Computed values

SnSi2Ge3 in Pmn2_1, no. 31, (100) facet, 4.1 Å film, hydrogen-capped | rev-vdW-DF2 | IP: 5.2 eV
Ga5P2As2Sb in R3m, no. 160, (11-20) facet, 4.1 Å film | PBE | IP: 5.3 eV
TaGeSi in P3212 | PET-MAD-S 1.6 (machine-learned potential) | volume: 15 Å^3/atom
AuCuIn8 in C222, no. 21 | LDA (remark: doubtful: it includes the strain energy of another functional's geometry) | E_form: 0.0 eV/atom
diamond cubic tin, Cu_{i} (q = 0), 32-atom cell | PBE+D3(BJ) | density of electronic states g(E) within roughly 0.4 eV on either side of the Fermi level: 0.149 states/eV per atom
TiPdGe in P31m, no. 157, Pd_{Ge} (q = 0) (next to 6 Pd and 3 Ti), 27-atom cell | PBEsol | density of electronic states g(E) within roughly 0.4 eV on either side of the Fermi level: 0.686 states/eV per atom
hexagonal-diamond germanium in P6_3/mmc, no. 194, (11-20) facet, 8.0 Å film, hydrogen-capped | rSCAN | IP: 4.9 eV
CdHgTe2 in R3m, no. 160, (11-20) facet, 7.1 Å film | rSCAN | computed Eg^dir: 1.251 eV
TaS2 (tantalum disulfide) in R-3m, no. 166, isolated sheet, 1 layer | optB88-vdW | computed band gap Eg: 0.0 eV
HfZrV2S8 in P1, no. 1 | LDA | net spin moment: 0.2 μ_B/atom
Fe2Mn in P-3m1, no. 164, (0001) facet, 6.0 Å film | PBEsol (remark: not the ground state; doubtful) | surface energy: 2.8 J/m2
CaHgGeSb2 in P-6m2, no. 187 | optB88-vdW (remark: doubtful: it relaxed to a cell whose proportions differ from the given one's by over 8%) | density of electronic states g(E) within roughly 0.4 eV on either side of the Fermi level: 0.481 states/eV per atom
Ge3C in P3m1, no. 156, (11-20) facet, 9.0 Å film | PBEsol | work function: 4.5 eV
In3Ga3Te5Se in Pm, no. 6 | LDA (remark: doubtful: it includes the strain energy of another functional's geometry) | formation energy referenced to the P2/m phases of InGaTe2 and InGaSe2: 10.89 meV/atom
rock salt titanium carbide, (110) facet, 9.1 Å film | rSCAN (remark: doubtful: it includes the strain energy of another functional's geometry) | surface energy: 3.9 J/m2 [observed: TiC (Fm-3m): mean surface energy 1.19 J/m² (polycrystal)]
PdAuSn2 in P-3m1, no. 164, (11-20) facet, 6.2 Å film | PBE (remark: doubtful) | density of electronic states g(E) within roughly 0.2 eV on either side of the Fermi level: 0.409 states/eV per atom
GaAlNAs in P3m1, no. 156 | r²SCAN | E_form: -0.5 eV/atom
wurtzite InN in P63mc, (11-20) surface, 5.3 Å film | HSE06 | computed band gap Eg: 1.3 eV [observed: bulk InN (wurtzite, P63mc): band gap 0.7 eV (298 K, approximate)]
Hf2PbSi3N8 in Pm, no. 6 | PBE | average electron effective mass: 0.39 m₀
TiSnS4 in Imma | PBEsol | bulk modulus B0: 42 GPa
LaY3O6 in P3m1, no. 156 | r²SCAN+rVV10 | E_form: -3.8 eV/atom
Sr2SbVO6 in Amm2, no. 38 | PET-OMat-S (machine-learned potential) | VRH shear modulus G: 32.24 GPa | E_VRH: 83.91 GPa | highest Γ-point phonon frequency of the simulation cell: 790.0 1/cm | Poisson's ratio νH in the Hill approximation: 0.301 | isotropic aggregate VP: 4.991 km s⁻¹ | transverse wave speed cT in a polycrystalline solid: 2.660 km s⁻¹
CoPtGeSi in P21, (100) surface, 9.6 Å film | PBEsol | work function: 4.7 eV
chalcopyrite cadmium tin arsenide, (110) facet, 4.3 Å film | HSE06 | computed band gap Eg: 1.7 eV [observed: bulk CdSnAs2 (I-42d): band gap 0.26 eV]
SnPtSe4 in C2/m, no. 12, isolated sheet, 2 layers | LDA | IP: 5.5 eV
LiBiSeTe in Pmn2_1, no. 31, (100) facet, 4.5 Å film | PBEsol | IP: 4.9 eV
SrBiO2Cl in Cmcm, no. 63 | r²SCAN+D3(BJ)-ATM | computed max. energy gap near EF: 3.868 eV | computed E_gap (HOMO-LUMO): 3.868 eV [observed: band gap 3.5 eV (powder)]
CsI in Fm-3m, (110) surface, 10.8 Å film | HSE06@PBE | IP: 5.9 eV [observed: CsI (Pm-3m): ionisation energy 6.45 eV (photoelectric threshold)]
La2O2Bi2SeS3, isolated sheet | r²SCAN (remark: doubtful: it includes the strain energy of another functional's geometry) | enthalpy of mixing from the two-dimensional end members LaOBiS2 and LaOBiSe2 of the same structure type: 14.32 meV/atom
In3P2As in P3m1, no. 156, Va_{As} (q = 0), 24-atom cell | r²SCAN (remark: doubtful: the moment doesn't fit the electron count, so bands are partly filled on this k-mesh) | total spin moment per cell: 0.564 Bohr magnetons | maximum local spin moment: 0.039 Bohr magnetons
zabuyelite (lithium carbonate) | r²SCAN | computed band gap Eg: 5.8 eV [observed: optical gap 7.5 eV (roughly, between 7.1 and 7.6 eV by the onset's assumed shape, at 295 K, by reflection electron energy loss spectroscopy)]
Cd4Zn2S3Se3 in P3m1, no. 156, Br_{S} (next to 1 Cd and 3 Zn), 1 in 9 | r²SCAN (remark: doubtful: the moment doesn't fit the electron count, so bands are partly filled on this k-mesh) | total spin moment per cell: 0.556 Bohr magnetons | maximum local spin moment: 0.030 Bohr magnetons